Calculated properties

rhombohedral Li<sub>4</sub>CuCl<sub>5</sub> (R3m, no. 160) / B3LYP / calculated smallest direct gap: 4.003 eV
BaBiPO6 (P312) / DD-r²SCANH / calculated smallest direct gap: 3.768 eV
SrPtO3 (Cmcm) / r²SCANh / calculated smallest direct gap: 2.421 eV
CaZnCdSeO6 (R3), on the lattice of CaZnCdTeO6 / DFT-HSE06 (remark: doubtful: a control may not isolate what it is meant to, or may not be quite as described) / calculated smallest direct gap: 2.964 eV
rhombohedral MgZn<sub>3</sub>SeTe<sub>3</sub> (R3m, no. 160) / GW (G₀W₀@r²SCAN) / calculated smallest direct gap: 2.690 eV
cubic TiMnIrGe (F-43m, no. 216) / DFT-PBEsol (remark: doubtful: the gap is so narrow that the bands may be crossed or inverted) / calculated smallest direct gap: 0.417 eV
orthorhombic ordered Cd<sub>0.25</sub>Mg<sub>0.75</sub>Te (Pmm2, no. 25) / DFT-HSE06 / calculated smallest direct gap: 2.711 eV / median energy of the optical transitions: 5.698 eV; vs observed: Cd0.25Mg0.75Te (alloy, F-43m): band gap 2.8 eV (film)
orthorhombic strontium indium oxide (Ama2, no. 40), +1.5% biaxial strain in the (001) plane / DFT-r2SCAN / calculated smallest direct gap: 1.826 eV; vs observed: unstrained SrIn2O4 (tunnel structure, Pnma): band gap 3.6 eV